DFT-PBE predicts that Bi2O3 (P-3m1, No. 164) (at p = 4.5 GPa) has a cell length a of 3.854 Å, a unit-cell parameter c of 5.918 Å, a density of 10.16 g cm⁻³, a mean nearest-neighbour (NN) spacing of 2.380 Å, a shortest Bi–neighbor distance in the first coordination shell of 2.314 Å and a largest Bi–ligand distance in the first coordination shell of 2.347 Å. When Bi2O3 (α (bismite), P21/c) at ambient pressure is measured, the density is 9.371 g/cm³ (298 K, X-ray density). DFT (r2SCAN) predicts that Mn2SSe (P-6m2, No. 187) (at p = 10 GPa) (remark: doubtful: the result may owe much to the strain of another method's geometry) has a D(E) averaged from about 0.2 eV below to about 0.2 eV above EF of 0.114 states/eV per atom and a maximum local spin moment of 3.418 μ_B. DFT-PBEsol predicts that NiCuAl (P3m1, No. 156) has an incompressibility of 150 GPa. HSE06@PBE predicts that Zr3Si3N8 (R3, No. 146) has a computed band gap Eg of 3.86 eV. HSE06@PBE gives Ga2AlN3 (P3m1, No. 156) (+0.8% isotropic strain within the (10-10) plane) a computed minimum vertical band gap of 3.538 eV. Experimentally, Ga2AlN3 (alloy, P63mc) has a band gap of 4.09 eV (film, photoluminescence peak). DFT-PBEsol predicts that ZnCd5Te6 (P31m, No. 157) (+2% isotropic strain within the (0001) plane) has a volume per atom of 34.0 Å³ per atom. PET-MAD-S 1.6 (machine-learned potential) gives rock-salt TaC (+1.5% [001] uniaxial strain) a volume per atom of 11.2 Å³ per atom. Experiment gives unstrained TaC (Fm-3m) a volume of 11.04 Å³/atom (diffraction). DFT-PBE predicts that B1 BaSe (at p = 1 GPa) has a computed minimum vertical band gap of 2.147 eV. In experiments on BaSe (NaCl type, Fm-3m) at ambient pressure, the smallest direct gap is 3.66 eV (single crystal, 2 K, direct gap at X point). DFT (LDA) predicts that elpasolite Cs2LiYCl6 (Fm-3m, No. 225) has an average electron effective mass of 1.34 mₑ. DFT-PBEsol gives Na2MnN2 (P-3m1) (remark: without LO-TO splitting) a highest phonon wavenumber at q = 0 (without LO–TO splitting) of 581 cm⁻¹. DFT-PBEsol gives NbFe6Si6 (P6/mmm, No. 191) a net magnetization of 0.54 μB/atom. DFT-PBEsol gives CuMn2BiSe4 (Cm, No. 8) (+2% [010] uniaxial strain) a cell length a of 13.91 Å, a b of 4.202 Å, a unit-cell parameter c of 6.601 Å, a density of 6.029 g cm⁻³, a mean nearest-neighbour (NN) spacing of 2.463 Å and a shortest Cu–neighbor distance in the first coordination shell of 2.402 Å.